DFT results

Q: What does DFT (r2SCAN) give for Ta₃Nb₂Rh intermetallic (#123) (-1.5% biaxial strain in the (001) plane)?
A: The length of lattice vector a is 3.218 Å, the cell parameter along the c axis is 9.872 Å, the density ρ is 13.50 g cm⁻³, the mean nearest-neighbour distance is 2.799 Å, the shortest Nb nearest-neighbour distance is 2.818 Å and the distance from Nb to its farthest first-shell neighbor is 3.367 Å.

Task: estimate the hybrid DFT (HSE06) result for lead hafnium zirconium oxide (Pb₂Hf₂ZrO₈) (#12).
Answer: calculated direct band gap 4.778 eV

Task: estimate the MACE-MPA-0 (machine-learned potential) result for barium gold bismuth phosphide (Ba₄Au₂BiP) (#47).
Answer: formation energy per atom -0.85 eV atom⁻¹

Task: estimate the hybrid DFT (HSE06) result for Tl₃SeO₃F₃ (#160).
Answer: photon energy at which the absorption coefficient reaches 10 μm⁻¹ 3.843 eV, reflectance (589 nm) 10.59 %, refractive index at 589 nm 1.965, optical extinction coefficient at a wavelength of 589 nm 0.000, refractive index at 193 nm 2.120 and optical extinction coefficient at a wavelength of 193 nm 0.880

Task: estimate the DFT (r2SCAN) result for CdHg2S2Se (R3m) (-1.5% biaxial strain in the (0001) plane) (remark: doubtful: the gap is so narrow that the bands may be crossed or inverted).
Answer: calculated direct band gap 0.053 eV

Q: What does DFT (PBEsol) give for Ta₃Nb₄Co₆ intermetallic (#166)?
A: The volume per atom is 13.8 Å³ per atom.

Q: What does DFT (PBEsol) give for Sr₂CN₂H₂ (#164)?
A: The B_0 is 50 GPa.

Task: estimate the GFN1-xTB (tight binding) result for epsilon-dititanium nitride (#136) (+1.2% biaxial strain in the (100) plane).
Answer: volume per atom 12.1 Å³ per atom
Measurements on unstrained Ti2N (P42/mnm) find a volume of 12.37 Å³/atom (diffraction).

Task: estimate the BEEF-vdW result for Ga₃Al₅P₇As (#160) (remark: doubtful: it includes the strain energy of another functional's geometry).
Answer: formation energy per atom -0.54 eV atom⁻¹

Q: What does DFT-LDA give for mercury zinc sulfide (HgZn₃S₄) (#156)?
A: The electron band mass is 0.11 m_e.

Task: estimate the HSE06+D3 result for CO₂ (carbon dioxide) (#136).
Answer: calculated direct band gap 8.736 eV

Task: estimate the DFT (PBEsol) result for SiGe₄C₃ (#121).
Answer: electron band mass 0.17 m_e